DFT results

## KNa2TlBrCl3 in No. 6
GGA-PBEsol results
atomic volume: 27.4 Å3/atom

## KNaIn2Br4 in P2/m
HSE results
atomic volume: 35.0 Å3/atom

## BaRu2Sb2 in No. 139
HSEsol results
atomic volume: 23.1 Å3/atom

## FeRh2In in P4/mmm, at 9 GPa
r²SCAN results
atomic volume: 14.3 Å3/atom

## Ge2N2O in Cmc21, +1% uniaxial strain along [010]
MACE-MPA-0 (machine-learned potential) results
atomic volume: 14.2 Å3/atom
experiment: unstrained Ge2N2O (Cmc21): volume 13.68 Å³/atom (diffraction)

## ordered WS1.25Se0.75 in No. 156, pressure: 1 GPa
r2SCAN+D3(BJ) results
atomic volume: 18.5 Å3/atom

## TiCo4Au in F-43m
GGA-PBEsol results
remark: doubtful
atomic volume: 12.2 Å3/atom

## GeSi5C6 in No. 25
DFT-LDA results
atomic volume: 10.5 Å3/atom

## ordered In0.25Ga0.25Al0.5P in No. 156
PET-MAD-S 1.6 (machine-learned potential) results
atomic volume: 21.7 Å3/atom

## CdMgS2 in Pmn21, +1.2% uniaxial strain along [001]
r²SCAN results
atomic volume: 24.0 Å3/atom

## InGa2AsSb2 in No. 156
r2SCAN+SOC results
atomic volume: 28.9 Å3/atom

## Ti2WPd in P4/mmm
N12 results
atomic volume: 15.5 Å3/atom

## CaF2-type cobalt disilicide, ε_biax = +1% in the (001) plane
GGA-PBEsol results
atomic volume: 12.6 Å3/atom
experiment: unstrained CoSi2 (Fm-3m): volume 12.87 Å³/atom (diffraction)

## cubic cadmium selenide in No. 216, ε_biax = -1% in the (110) plane
r²SCAN results
atomic volume: 28.6 Å3/atom
experiment: unstrained CdSe (P63mc): volume 28.05 Å³/atom (diffraction)

## AlGa3Se6 in P1
PET-OMAD-S (machine-learned potential) results
atomic volume: 24.5 Å3/atom

## ordered Ga0.5Al0.5P0.5Sb0.5 in No. 25, ε_biax = +3% in the (010) plane
MS0 results
atomic volume: 25.8 Å3/atom